Simulation summary

Au<sub>2</sub>AgIn<sub>2</sub>Sn in P-4m2 by r2SCAN+SOC → volume 23.0 Å³/atom
Cd5S3Te2 in I-4m2, -0.75% uniaxial strain along [001] by DFT (r2SCAN) → volume 29.0 Å³/atom
MgCdO<sub>2</sub> in Pmmn by DFT (r2SCAN) → volume 11.3 Å³/atom
Zr<sub>3</sub>MoC<sub>2</sub>N<sub>2</sub> in P-6m2 by DFT (LDA) → volume 11.3 Å³/atom
Zr<sub>2</sub>Cd<sub>3</sub> in P4/nmm by DFT (r2SCAN) → volume 21.4 Å³/atom
Sr<sub>2</sub>HfPtO<sub>6</sub> in C2/m, +3% equibiaxial strain in (001) by SevenNet-l3i5 (machine-learned potential) → volume 13.7 Å³/atom
Hf<sub>2</sub>NbS<sub>3</sub>Te<sub>3</sub> in P3m1 by r2SCAN+rVV10 → volume 25.1 Å³/atom
AuCuGa in P3m1 by MACE-MPA-0 (machine-learned potential) → volume 15.5 Å³/atom
PbSi9 in Imm2 by PET-OMAD-S (machine-learned potential) → volume 21.5 Å³/atom
Hg<sub>2</sub>GeSiBi<sub>4</sub> in I-4 by AM05 → volume 34.4 Å³/atom
Au2AgCu2Sn in P-4m2 by PET-OMat-S (machine-learned potential) → volume 19.7 Å³/atom
α-magnesium chloride by DFT (LDA) → volume 20.9 Å³/atom; vs experiment: volume 21.88 Å³/atom (diffraction)
RhPt<sub>3</sub> in P4/mmm by DFT (r2SCAN) → volume 14.9 Å³/atom
stannite Cu<sub>2</sub>HgGeS<sub>4</sub> in I-42m, -1.5% [110] uniaxial strain by DFT (r2SCAN) → volume 19.8 Å³/atom; vs experiment: unstrained Cu2HgGeS4 (I-42m): volume 19.84 Å³/atom (diffraction)
CsKBi<sub>2</sub>O<sub>4</sub> in C2 by DFT (PBEsol) → volume 21.9 Å³/atom
MgCd2HgTe4 in Pm, at 6 GPa by PET-OMat-S (machine-learned potential) → volume 30.8 Å³/atom